First-principles data

Q: What does PET-OMat-S (machine-learned potential) give for ScNiAs in F-43m, no. 216 ((001) biaxial strain, ε = -1%)?
A: The average volume per atom is 16.3 Å³/atom.

Q: What does PET-MAD-S 1.6 (machine-learned potential) give for In2Ga3BSb6 in Pmm2, no. 25?
A: The bulk modulus K is 52 GPa.

Q: What does PBEsol give for Rb2KAu3Bi2 in R-3m, no. 166 (P = 1 GPa)?
A: The theoretical band gap Eg is 0.79 eV.

Task: estimate the HSE06 result for LiYS2 in I4_1/amd, no. 141.
Answer: theoretical smallest direct gap 2.960 eV

Q: What does PBEsol give for ilmenite LiNbO3 ((0001) biaxial strain, ε = -0.5%) (remark: without LO-TO splitting)?
A: The highest Γ-point phonon frequency is 778 cm⁻¹.
In the lab, unstrained LiNbO3 (R-3) shows a highest zone-centre phonon of 738 cm⁻¹ (powder, Raman scattering).

Task: estimate the r2SCAN+rVV10 result for SnBr2 in C2/m (-1.5% uniaxial strain along [100]) (remark: without LO-TO splitting).
Answer: highest Γ-point phonon frequency 166 cm⁻¹

Q: What does r2SCAN give for PtRhCu2 in Fm-3m, no. 225?
A: The net magnetization is 0.36 μB/atom.

Task: estimate the BEEF-vdW result for Cs2MgCdAs2 in P-4m2, no. 115.
Answer: Debye temperature (elastic) 166.4 K